DFT results

| compound | space group | case | theory | remark | result | lab value |
|---|---|---|---|---|---|---|
| α-niobium hemicarbide | Pnma, no. 62 | P substituting for C (P_{C}), 1 in 8 | PBEsol | - | N(E) within ~0.4 eV of EF 0.461 states/eV per atom | - |
| GeSb2S2Te2 | R3m, no. 160 | neutral Sb monovacancy (V_{Sb}) (next to 6 Te), 28-atom cell | r2SCAN | - | calculated width of the largest electronic gap close to EF 0.638 eV; calculated energy of the lowest unoccupied state relative to the highest occupied state 0.000 eV | - |
| GeSiCSn | P3m1, no. 156 | - | PBEsol | - | N(E) within ~0.4 eV of EF 0.093 states/eV per atom | - |
| trinickel tetrasulfide | I41/amd, no. 141 | Cu substituting for Ni (Cu_{Ni}) (4-fold site), 1 in 12 | r2SCAN | - | ΔE_sub 0.44 eV | - |
| IrCu5(100) slab | C2/m, no. 12 | 12.5 Å film | PBE | doubtful: it includes the strain energy of another functional's geometry | surface formation energy 1.43 J/m2 | - |
| Y2Sc3N5(010) slab | Immm, no. 71 | 7.0 Å film | r2SCAN | doubtful: it includes the strain energy of another functional's geometry | surface formation energy 1.19 J/m2 | - |
| CdHgZnSe3 | Imm2 | Bi substituting for Hg, 1 in 5 | PBE | doubtful: it includes the strain energy of another functional's geometry | ΔE_sub 1.00 eV | - |
| Ge2Si5C5 | Cm, no. 8 | - | LDA | - | N(E) within ~0.4 eV of EF 0.134 states/eV per atom | - |
| InGaSe2 | P63mc | - | PBE+D3(BJ) | - | lattice parameter a 3.893 angstrom; cell parameter along the c axis 16.41 angstrom | - |
| GeSc2Te4(100) slab | I-4m2, no. 119 | 11.7 Å film | CHGNet 0.3.0 (machine-learned potential) | - | surface formation energy 0.14 J/m2 | - |
| ThTc2Si2 | I4/mmm, no. 139 | Sn substituting for Si (Sn_{Si}), under +1.6% of biaxial strain in the (001) plane (on the ordered crystal's own axes), 1 in 10 | PBEsol | - | N(E) within ~0.4 eV of EF 0.888 states/eV per atom | - |
| ZrV | Pm-3m, no. 221 | - | PBE | - | volumetric mass density 6.309 g cm⁻³; average nearest-neighbour interatomic distance 2.897 angstrom; average distance from V to its 8 nearest neighbors 2.897 angstrom; average distance from Zr to its 8 nearest neighbors 2.897 angstrom | - |
| Cd9TeSe8 | R3m, no. 160 | far pair | SCAN | - | calculated width of the largest electronic gap close to EF 0.918 eV; calculated energy of the lowest unoccupied state relative to the highest occupied state 0.918 eV | - |
| zinc-blende aluminium antimonide(110) slab | - | 6.6 Å film | r2SCAN | - | VBM depth below vacuum 5.16 eV | ionisation energy 5.22 eV ((110) face) |
| Sb2S3 | Pnma | sheet, 2 layers | PBE+D3(BJ) | - | cleaving energy 0.58 J/m2 | - |
| Cu2Sb-type MnAlGe | P4/nmm | Si substituting for Ge, 25% Si | LDA | - | N(E) within ~0.4 eV of EF 0.590 states/eV per atom; spin polarization around the Fermi energy -33.33 %; net μ_spin per cell 7.598 μ_B; maximum spin magnetic moment on a single atom 1.860 μ_B | - |